First-principles data

[AM05] Mg3Cu2Ag3 (P-62m): cell volume per atom = 16.4 Å³/atom
[hybrid DFT (HSE06)] BiNbO4 (C2/c), -2% biaxial strain in the (001) plane: cell volume per atom = 12.8 Å³/atom [experiment: unstrained BiNbO4 (P-1): volume 13.55 Å³/atom (diffraction)]